Within revTPSS, BaSrTi$_{2}$O$_{6}$ (barium strontium titanium oxide) (Fm-3m) is found to have a formation energy of -3.20 eV/atom.

As measured, BaWO4 (I41/a) has a bulk modulus of 57 GPa. Within SCAN, tetragonal BaWO$_{4}$ is found to have a bulk modulus of 64 GPa.

B19 MoPt was studied in PBEsol, where its formation energy equals -0.36 eV/atom.

Experimentally, VO (Fm-3m) has a formation enthalpy of -431.8 kJ/mol (face-centred cubic, 298 K). cubic VO was studied in PBEsol, where its formation energy equals -1.65 eV/atom.

As measured, RbBr (Fm-3m) has an electronic permittivity of 2.3 (square of refractive index). Within HSE06, rock-salt RbBr (Fm-3m) (on the r2SCAN+rVV10 structure) (remark: on the structure from r²SCAN+rVV10) is found to have an electronic permittivity of 2.42.

Li2WO3(TeO3) (P21/c) was studied in HSE06, where its formation energy equals -1.87 eV/atom.

Within r2SCAN, corrected for spin-orbit coupling, Tl2O (R-3m) is found to have a theoretical least direct gap of 0.92 eV.

Experiment gives BeTe (F-43m) a = 5.622 Å. Within BLYP, B3 BeTe is found to have a lattice constant a of 5.751 Å.

When ZnSb2O6 (P42/mnm) is measured, the band gap is 3.35 eV (powder, UV-vis diffuse reflectance). ZnSb2O6 (P42/mnm) was studied in HSE06, where its theoretical band gap equals 2.85 eV.

As measured, Eu3Fe5O12 (Ia-3d) has a saturation moment per atom of 0.139 μB (garnet, 0 K). Within r2SCANh, Eu$_{3}$Fe$_{5}$O$_{12}$ (europium iron oxide) (Ia-3d) is found to have a magnetic moment of 0.65 μB/atom.

In$_{2}$BP$_{3}$O$_{12}$ (P6$_{3}$/m) was studied in r2SCAN+D4, where its theoretical least direct gap equals 4.91 eV.

FeTe$_{2}$O$_{5}$Br (P2$_{1}$/c) was studied in r2SCANh, where its magnetic moment equals 0.00 μB/atom.

When Rb2CO3 (P21/c) is measured, the formation enthalpy is -1136 kJ/mol (298 K). Rb$_{2}$CO$_{3}$ (P2$_{1}$/c) was studied in PBE, where its formation energy equals -1.74 eV/atom.

Measurements on InN (F-43m) find a highest zone-centre phonon of 457 cm⁻¹ (film, Raman scattering). wurtzite InN (P63mc) was studied in PBEsol (remark: without LO-TO splitting), where its highest zone-center phonon equals 562 cm-1.

Li3N (P6/mmm) was studied in HSEsol, where its theoretical least direct gap equals 2.29 eV.

Measurements on CoCr2O4 (Fd-3m) find a formation enthalpy of -1430 kJ/mol (298 K, thermochemical tables). Within revPBE, spinel CoCr$_{2}$O$_{4}$ is found to have a formation energy of -1.55 eV/atom.

Experiment gives AgFeSe2 (I-42d) a band gap of 0.23 eV (chalcopyrite). chalcopyrite AgFeSe$_{2}$ was studied in vdW-DF2, where its theoretical band gap equals 0.18 eV.

When CaTa4O11 (P6322) is measured, the band gap is 4.5 eV (optical transmission). Within r2SCANh, calciotantite (CaTa$_{4}$O$_{11}$) is found to have a theoretical least direct gap of 5.01 eV.

Within r2SCAN, the Zr-Au compound ZrAu$_{2}$ (I4/mmm) is found to have a volume of 18.8 Å³/atom.

Measurements on FeSe (P4/nmm) find a volume of 19.66 Å³/atom (295 K, diffraction). Within revTPSS, beta-FeSe (P4/nmm) is found to have a volume of 19.3 Å³/atom.

In experiments on UB4 (P4/mbm), the volume is 9.96 Å³/atom (diffraction). Within B3LYP, UB4 (P4/mbm) is found to have a volume of 10.4 Å³/atom.

Measurements on MgCr2O4 (picrochromite, Fd-3m) find a formation enthalpy of -1783.6 kJ/mol, or -2.6408 eV/atom (298.15 K). CaTi2O4-type MgCr$_{2}$O$_{4}$ was studied in r2SCAN+U, where its formation energy equals -2.52 eV/atom.

When HgGa2Se4 (I-4) is measured, a = 5.715, c = 10.78 Å (defect chalcopyrite, 298 K). Within SCAN, defect chalcopyrite HgGa$_{2}$Se$_{4}$ is found to have a lattice constant a of 5.777 Å and a lattice constant c of 10.848 Å.

Within r2SCAN, M-type hexaferrite BaFe$_{12}$O$_{19}$ is found to have a cohesive energy of 5.28 eV per atom.